Calculated properties

delafossite AlAgO2 (10-10) surface [R-3m, #166], 4.2 Å thick film; r2SCAN; WF 5.56 eV
Cu2Pt3Co (110) surface [Pmm2, #25], 8.7 Å thick film; r2SCAN; DOS near EF (about ±0.2 eV) 0.691 states/eV per atom; spin polarisation in the vicinity of the Fermi level -34.32 %; maximum atom-resolved spin moment 2.265 Bohr magnetons
L12 CuAu3; r2SCAN; cell length a 4.011 Å; mass density 16.84 g/cm3; average nearest-neighbour interatomic distance 2.837 Å; average distance from Cu to its 12 nearest neighbors 2.837 Å; vs experiment: a = 3.98 Å (cubic, ordered)
CrRh5 [Amm2]; HSE06; DOS near EF (about ±0.4 eV) 0.831 states/eV per atom
Cu5ZnO8 [I-4m2], Cd substituting for Cu (4-fold site), 1 in 10; LDA (remark: doubtful: it includes the strain energy of another functional's geometry); substitution energy -0.81 eV
CuSiO3 [Pmma, #51], magnesium on the silicon site, 1-in-8 replacement; HSE06 (remark: not the ground state); computed largest energy gap near the Fermi level 1.641 eV; computed ε(lowest unoccupied) − ε(highest occupied) 1.160 eV; cell spin magnetic moment 6 Bohr magnetons; maximum atom-resolved spin moment 0.755 Bohr magnetons; vs experiment: undoped CuSiO3 (dehydrated dioptase, R-3): band gap 3.52 eV (powder, 300 K, UV-VIS reflectance)
Zn6AgPt5 (010) surface [Cmmm, #65], 6.0 Å thick film; r²SCAN+SOC (remark: doubtful); WF 4.80 eV
Sc5Ge3 [P63/mcm], In substituting for Sc (8-fold site), 1 in 20; r2SCAN; DOS near EF (about ±0.4 eV) 0.567 states/eV per atom
V5NbC4 [P4/m, #83]; r2SCAN; bulk elastic modulus 288 GPa
zircon-type HfSiO4, iridium on the hafnium site, 1-in-8 replacement; HSE06; computed largest energy gap near the Fermi level 2.046 eV; computed ε(lowest unoccupied) − ε(highest occupied) 2.046 eV; cell spin magnetic moment 1 Bohr magnetons; maximum atom-resolved spin moment 0.583 Bohr magnetons; vs experiment: undoped HfSiO4 (amorphous): band gap 6.0 eV
HfZrAg2 [Cmm2]; LDA; DOS near EF (about ±0.4 eV) 0.502 states/eV per atom
In2GeSTe2 [P3m1], (11-20) surface, 4.1 Å film; r2SCAN; EA 4.20 eV